Simulation summary

According to r2SCAN, ZrNb2 in Cmcm has a density of states within about 0.2 eV of the Fermi energy of 1.321 states/eV per atom.

At the PBEsol level, BaMgAu2Zn in I-4m2 shows a ΔH_f of -0.54 eV/atom.

According to vdW-DF-cx, Hf2ZrS2Se4 in P3m1 has an effective mass of electrons of 0.55 m₀.

According to r2SCAN, Ti2MoNi in Fm-3m has a ΔH_f of -0.28 eV/atom.

According to PET-OMAD-S (machine-learned potential), CaS3 in P-421m has an elastic constant C44 of 22.25 GPa, a maximum phonon frequency at Γ (simulation cell) of 458.3 1/cm, a polycrystalline Poisson's ratio ν (Hill average) of 0.278, a polycrystalline P-wave velocity of 5.469 km/s, a speed of sound (shear waves, polycrystal) of 3.031 km/s and an elastic Debye temperature θ_D of 374.6 K.

At the HSE06 level, Ca2BiI in R-3m shows a computed E_gap of 1.69 eV.

According to vdW-DF2, CoNi5 in Cmmm has a net magnetization of 0.80 Bohr magnetons per atom.

According to r²SCAN+D3(BJ), hafnium triselenide (HfSe3) in P2_1/m (ε_biax = -1.5% in the (001) plane) has a strain energy per atom of 4.648 meV per atom and an average in-plane stress (tensile positive) of -2.160 GPa.

According to SevenNet-l3i5 (machine-learned potential), MgHgZnCdTe4 in Cm has an atomic volume of 34.4 Å^3/atom.

At the MACE-MPA-0 (machine-learned potential) level, Rb3Au2I in Immm shows a maximum phonon frequency at Γ (simulation cell) of 92.51 1/cm.

At the MS2 level, rock-salt gallium(III) nitride in Fm-3m ((111) in-plane biaxial strain of -3%, no out-of-plane cell relaxation) shows a strain energy per atom of 39.62 meV per atom and an average in-plane stress (tensile positive) of -23.26 GPa.

At the r2SCAN level, Cu3Au2Sn in C2/m (-1% biaxial strain in the (010) plane) shows an atomic volume of 15.5 Å^3/atom.

At the r2SCAN level, PbGeSe2 in P4/nmm shows a computed E_gap of 0.44 eV.

At the PBEsol level, MgLu2O4 in Cmce (remark: without LO-TO splitting) shows a top zone-centre optical mode of 699 1/cm.

At the r2SCAN level, Cs2Li2MgZnS4 in C222 (remark: doubtful) shows an effective mass of electrons of 0.31 m₀.

At the r2SCAN level, HfZrCu in P4/mmm (at the lattice parameters of HfTiCu) shows a c-axis resistivity scaling figure of merit (ρ_0λ) of 24.83 10⁻¹⁶ Ω m².

According to PBEsol, SrCdCu4O6 in Pmm2 (remark: doubtful: the cell and its end members may not have kept one structure) has an energy relative to the composition-weighted average of SrCu2O3 and CdCu2O3 in their Pmmn forms of 7.560 meV per atom.

According to MS2, zinc-blende mercuric telluride has an atomic volume of 34.3 Å^3/atom. Experimentally, it has a volume of 33.70 Å³/atom (diffraction).

At the HSE06 level, PdZn2 in Fm-3m shows a density of states within about 0.2 eV of the Fermi energy of 0.268 states/eV per atom and a Fermi-surface average of v_F of 12.70 10⁵ m/s.

According to r2SCAN, TaMoCN in Pmm2 has a density of states within about 0.2 eV of the Fermi energy of 0.091 states/eV per atom and a polarization-averaged intraband plasma energy of 1.993 eV.

According to HSE06, FrYSe2 in R-3m has a ΔH_f of -1.91 eV/atom.

According to PBEsol, Pd3In in P63/mmc (remark: without LO-TO splitting) has a top zone-centre optical mode of 213 1/cm.

At the r2SCAN level, V2Ru in I4/mmm shows a density of 8.489 g/cm^3, a ⟨d_NN⟩ of 2.569 angstrom, a lattice constant a of 2.965 angstrom, a lattice parameter c of 9.033 angstrom and an average distance from the V site to its 14 nearest neighbors of 2.750 angstrom.

According to PET-OMat-S (machine-learned potential), calcium fluoride (CaF2) in Fm-3m (ε_biax = +2% in the (110) plane) has a strain energy per atom of 4.616 meV per atom and an average in-plane stress (tensile positive) of 2.548 GPa.